LDA gives MnAu [Pm-3m] (remark: not the ground state) a calculated energy gap of 0.00 eV. In the lab, MnAu (phase not stated) shows a band gap of 0 eV (metallic, no gap). GGA-PBE gives InAlGa2O6 [R3] (uniaxial strain ∥ [1-100]: +3%, transverse dimensions constant) (remark: doubtful) a direction-averaged hole mass mh (harmonic mean) of 1.628 mₑ. SCAN predicts that Mg4S3Te [Pm] (+1.5% strain applied along the [010] axis) has a calculated energy gap of 2.72 eV. LDA predicts that In4Se3S [P-3m1] (ordered P-3m1 structure with 17% unlike-atom pairs) (remark: doubtful: it includes the strain energy of another functional's geometry) has a ΔE relative to the P3m1 configuration of 0.075 meV atom⁻¹. r²SCAN predicts that Rb2Mn3SnO9 [P63/m] has a maximum spin magnetic moment on a single atom of 2.900 μB. GGA-PBEsol gives HfTa2NbN4 [P2/m] (remark: doubtful) an average distance from the Hf site to its 6 nearest neighbors of 2.219 Å. HSEsol gives PbSn4Te5 [I4/mmm] (+3% biaxial strain in the (100) plane) a calculated lowest direct band-gap energy E_dir of 0.348 eV. HSE06 predicts that Cs2SnBr3I3 [Fmm2] has a calculated lowest direct band-gap energy E_dir of 1.418 eV. When Cs2SnBr3I3 (cubic, Fm-3m) is measured, the band gap is 1.43 eV. WC predicts that HfSiC2 [R3m] (remark: doubtful: it includes the strain energy of another functional's geometry) has a formation enthalpy of -0.03 eV per atom. MACE-MPA-0 (machine-learned potential) gives a 2D sheet of iron dibromide (biaxially strained in plane by +4%) an energy difference ΔE with respect to the unstrained lattice of 15.94 meV atom⁻¹ and an average in-plane stress (tensile positive) of 1.427 N/m. GGA-PBE gives rhombohedral germanium(II) selenide [R3m] (biaxial ε∥ = +1%, (0001) plane) a V/N of 23.8 Å3/atom. As measured, unstrained GeSe (Pnma) has a volume of 22.91 Å³/atom (diffraction). GW (G0W0 from PBE) gives rock salt silver monobromide a calculated energy gap of 1.74 eV. In experiments on AgBr (Fm-3m), the band gap is 2.5 eV (powder, UV-vis diffuse reflectance).